Simulation summary

Hf<sub>2</sub>TiN (space group P6<sub>3</sub>/mmc) by r2SCAN meta-GGA => electronic density of states near the Fermi level (within about 0.2 eV) 0.787 states/eV per atom
CaCrMnP<sub>2</sub> (space group I-4m2) by HSE06 hybrid DFT (remark: doubtful: it relaxed to a cell whose proportions differ from the given one's by over 8%) => volume 17.8 Å³ per atom
niobium phosphide (space group I4<sub>1</sub>md) by PET-OMAD-S (machine-learned potential) => Debye temperature from elastic wave velocities 497.4 K
mercurous iodide (space group Cmme) by HSE06+D3(BJ) (remark: without LO-TO splitting) => highest-frequency Γ mode without LO–TO splitting 133 cm⁻¹ [experimental value: HgI (I4/mmm): highest zone-centre phonon 194 cm⁻¹ (Raman and infrared spectroscopy)]
HgPO₂I (space group P2₁/m) by HSE06+D3 => maximum phonon frequency at Γ (simulation cell) 934.6 cm⁻¹
Hf<sub>2</sub>SiO (space group P6<sub>3</sub>/mmc) by BEEF-vdW => electronic density of states near the Fermi level (within about 0.2 eV) 0.303 states/eV per atom
Mg<sub>2</sub>AsH (space group R-3m) by r2SCAN meta-GGA => formation enthalpy -0.53 eV atom⁻¹
cubic lanthanum dihydride, +2% equibiaxial strain in (110) by DFT-LDA => theoretical electronic band gap 0.00 eV [experimental value: unstrained LaH2 (Fm-3m): band gap 0 eV (a metal, no gap)]
Cu<sub>2</sub>SnTe<sub>3</sub> (space group Imm2), +3% equibiaxial strain in (010) by DFT-LDA => volume 28.8 Å³ per atom
GaAl<sub>2</sub>P<sub>2</sub>As (space group P3m1) by PBEsol on HSE06 bands with spin–orbit coupling => μ<sub>h</sub>,ab (300 K) 277.4 cm² V⁻¹ s⁻¹, hole mobility parallel to c at T = 300 K 52.10 cm² V⁻¹ s⁻¹, mean in-plane hole mobility at 300 K (plane of strain) 277.4 cm² V⁻¹ s⁻¹, p-type carrier mobility at 300 K, perpendicular to the plane of applied strain 52.10 cm² V⁻¹ s⁻¹
Y2Sc2AlN5 (space group R3m) by CAM-B3LYP+SOC => elastic modulus C<sub>33</sub> 447.9 GPa, elastic modulus C<sub>44</sub> 128.6 GPa, Hill-averaged Poisson ratio 0.252, polycrystalline longitudinal sound velocity 8.541 km/s, v<sub>t</sub> (polycrystal) 4.920 km/s, Debye temperature from elastic wave velocities 710.1 K
ordered Cd<sub>0.8</sub>Zn<sub>0.2</sub>Te (space group I-4m2) by PET-OMAD-S (machine-learned potential) => wavenumber of the lowest-lying optical phonon at the Brillouin zone centre (negative if imaginary) 30.63 cm⁻¹, mean κ<sub>lat</sub> (T = 300 K) 4.408 W m-1 K-1, in-plane (⊥ c) lattice thermal conductivity at 300 K 4.813 W m-1 K-1, orientation-averaged phonon thermal conductivity at 300 K for isotopically pure material 4.472 W m-1 K-1
corundum-type vanadium sesquioxide (space group R-3c), -2.4% equibiaxial strain in (10-10) by PET-OMat-S (machine-learned potential) (remark: without LO-TO splitting) => highest-frequency Γ mode without LO–TO splitting 675 cm⁻¹
ordered K<sub>2</sub>S<sub>0.5</sub>Te<sub>0.5</sub> (space group R-3m) by DFT (PBEsol) => ε<sub>s</sub> 6.5
NbMoSi (space group P-62m) by PET-OMAD-S (machine-learned potential) => formation enthalpy -0.60 eV atom⁻¹
magnesium telluride (space group R-3m), uniaxial ε_[11-20] = +2%, ε<sub>⊥</sub> = 0 by r2SCAN+D3(BJ) => theoretical minimum direct energy gap 2.711 eV [experimental value: unstrained MgTe (F-43m): band gap 3.6 eV]
Rb<sub>3</sub>TeO<sub>3</sub>F<sub>3</sub> (space group R3) by SevenNet-l3i5 (machine-learned potential) => elastic modulus C<sub>44</sub> 15.77 GPa, Hill-averaged Poisson ratio 0.328, polycrystalline longitudinal sound velocity 3.348 km/s, v<sub>t</sub> (polycrystal) 1.696 km/s, Debye temperature from elastic wave velocities 208.4 K
Ba<sub>2</sub>SbNbO<sub>6</sub> (space group C2/m) by DFT (PBEsol) (remark: doubtful) => hole conductivity effective mass (directional harmonic mean) 0.316 mₑ
BaSn<sub>2</sub> (space group Fd-3m) by DFT (PBEsol) (remark: doubtful) => electronic density of states near the Fermi level (within about 0.2 eV) 0.568 states/eV per atom
BaSr3SbBr5 (space group Imm2), -1.6% biaxial strain in the (010) plane by r2SCAN meta-GGA => energy difference ΔE with respect to the unstrained lattice 3.274 meV per atom, avg. in-plane stress (+ = tension) -0.886 GPa
Y<sub>2</sub>PdSn<sub>3</sub> (space group Cm) by AM05 (remark: doubtful: it includes the strain energy of another functional's geometry) => formation enthalpy -0.74 eV atom⁻¹
FrPtCl6 (space group R-3m) by DFT (PBEsol) => bulk modulus B<sub>0</sub> 12 GPa
YPtAuAg (space group I-4m2), -0.5% uniaxial strain along [001] by r2SCAN meta-GGA => average lateral strain 0.288 %
BaAlCuAs2 (space group I-4m2) by r2SCAN meta-GGA => ρ<sub>calc</sub> 5.672 g cm⁻³, ⟨d<sub>NN</sub>⟩ 2.698 Å, unit-cell parameter a 4.017 Å, lattice parameter c 13.70 Å, average Al-site bond length (4 nearest neighbors) 2.517 Å